Crystal & Space group & System & Theory & Remark & Result & lab value \\
\hline
InS & - & 2D slab, fixed InSe cell & HSE06@PBE & - & theoretical direct gap E$_{g}$,dir 1.745 eV & - \\
Mg$_{3}$S$_{2}$Te & P3m1 & - & DFT-LDA & - & cell volume per atom 25 Å^3/atom & - \\
BaFe$_{2}$HfO$_{6}$ & R3 & +2% biaxial (10$\bar{1}$0) strain at constant perpendicular cell length & DFT (PBE) & - & net magnetic moment μ 0.0 μB per atom & - \\
2H-GaAs & - & - & PBE+D3(BJ) & - & cell volume per atom 23 Å^3/atom & GaAs (F-43m): volume = 22.59 Å³/atom (diffraction) \\
Sc2YAlO6 & R3 & - & PBE0 & - & theoretical band gap E$_{g}$ 7.0 eV & - \\
MoN & P6$_{3}$/mmc & +1.6% biaxial strain parallel to (0001) & DFT (PBEsol) & - & lattice strain perpendicular to the (0001) planes -0.881 % & - \\
TiSiC$_{2}$ & P3m1 & P3m1 chemical order, 12% hetero-pairs & SevenNet-l3i5 (machine-learned potential) & - & energy measured from that of the P3m1 ordering with an unlike-pair fraction of 25% -11.54 meV per atom & - \\
SnMgSiGeN$_{4}$ & Cm & +2% biaxial (001) strain at constant perpendicular cell length & mBJ & doubtful & hole conductivity effective mass (directional harmonic mean) 0.765 m0 & - \\
PFeO3 & P4mm & at 5 GPa & DFT (PBEsol) & - & cell volume per atom 11 Å^3/atom & - \\
Cd$_{2}$PI & P3m1 & - & rev-vdW-DF2 & - & cell volume per atom 32 Å^3/atom & - \\
HgV$_{2}$P$_{4}$O$_{14}$ & P$\bar{1}$ & -2% biaxial strain parallel to (010) & AM05 & - & maximum local spin moment 1.472 Bohr magnetons & - \\
BaSr2Ti2SnO9 & P3m1 & +3% biaxial strain in the (11-20) plane, other dimensions held & PET-OMat-S (machine-learned potential) & - & elastic strain energy 19.16 meV per atom; average in-plane stress (σ$_{xx}$ + σ$_{yy}$)/2 (tensile > 0) 6.888 GPa & - \\
ZnSe & R3m & - & DFT (PBEsol) & - & cell volume per atom 22 Å^3/atom & ZnSe (F-43m): volume = 22.76 Å³/atom (diffraction) \\
FePt & Pm$\bar{3}$m & - & LDA (VWN) & not the ground state & theoretical band gap E$_{g}$ 0.0 eV & FePt (P4/mmm): band gap = 0 eV (metallic, no gap) \\
NaAlSiO$_{4}$ & P6$_{3}$ & - & mBJ & doubtful & hole conductivity effective mass (directional harmonic mean) 2.551 m0 & - \\
Y$_{2}$ZnO$_{4}$ & R3m & - & MACE-MPA-0 (machine-learned potential) & - & G$_{VRH}$ 43.91 GPa; isotropic Young's modulus in the Voigt–Reuss–Hill (VRH) scheme 117.6 GPa; C$_{11}$ 222.3 GPa; C$_{12}$ 132.9 GPa; C$_{13}$ 90.39 GPa; C$_{33}$ 118.0 GPa & - \\